Crystal & Symmetry & System & Method & Remark & Calculated energy gap [eV] & experiment \\
\hline
RuCoNi2Al5 & #25 & - & DFT (PBE) & - & 0.0 & - \\
cubic cesium lead chloride & - & (111) in-plane biaxial strain of +0.8% & DFT (PBEsol) & - & 1.8 & - \\
AlInSb2 & #115 & uniaxial strain ∥ [001]: +0.75% & DFT (PBE) & - & 0.7 & - \\
lead metastannate & #99 & 4 GPa & GW (G₀W₀@PBE) & - & 3.0 & PbSnO3 (Fd-3m) at ambient pressure: band gap 2.8 eV (powder, UV-vis diffuse reflectance) \\
rutile SnO2 & P42/mnm & - & HSEsol & - & 2.8 & band gap 3.6 eV (n-type) \\
platinum manganese & #123 & - & r2SCAN meta-GGA & not the ground state & 0.0 & band gap 0 eV (metallic, no gap) \\
InSbSeTe2 & - & 2D sheet & HSEsol & - & 0.7 & - \\
TaNbN2 & #5 & (010) in-plane biaxial strain of -1% & DFT (PBE) & - & 0.0 & - \\
BeCd2PbSe4 & #25 & - & HSE06@PBE & - & 1.4 & - \\
zinc-blende AlP & F-43m & - & GW (G₀W₀@PBE) & - & 2.4 & band gap 2.45 eV (zincblende, 298 K, indirect) \\
Mo2SeTe3 & #156 & +1.5% biaxial strain in (0001), no Poisson relaxation & HSE06 hybrid DFT & - & 0.8 & - \\
TaVSi4 & #3 & (100) in-plane biaxial strain of -1% & DFT (PBE) & - & 0.0 & - \\
Bi2InSbS6 & - & 2D sheet & PBE+D4 & - & 1.0 & - \\
PdNiGeSi & #31 & (001) in-plane biaxial strain of +0.8% & DFT (PBEsol) & - & 0.0 & - \\
PtSSe & - & 2D sheet & DFT (PBEsol) & - & 1.5 & - \\
Y3TaO7 & #65 & - & HSE06@PBE & - & 5.2 & - \\
Ga4N3Sb & #156 & 2 GPa & rev-vdW-DF2 & - & 0.0 & - \\
TiCoZn2 & #225 & same cell size and shape as TiPdZn2 & DFT (PBE) & - & 0.0 & - \\
MgFeO3 & #148 & (0001) in-plane biaxial strain of +4.5% & BLYP & - & 0.0 & - \\
Mg3ZnO4 & C2/m & C2/m order with 42% unlike pairs & HSE06 hybrid DFT & - & 5.1 & - \\
Hf3Mo3Sn2 & #155 & (11-20) in-plane biaxial strain of +1.2% & MS2 & - & 0.0 & - \\
In3PAsSb & #44 & +1.5% biaxial strain in (001), no Poisson relaxation & PBEsol+D3 & - & 0.0 & - \\
Mg4PbP2Bi2 & #123 & - & DFT (PBEsol) & - & 0.0 & - \\
TlAlZr2O6 & #38 & same cell size and shape as TlGaZr2O6 & HSE06@PBE & - & 3.6 & - \\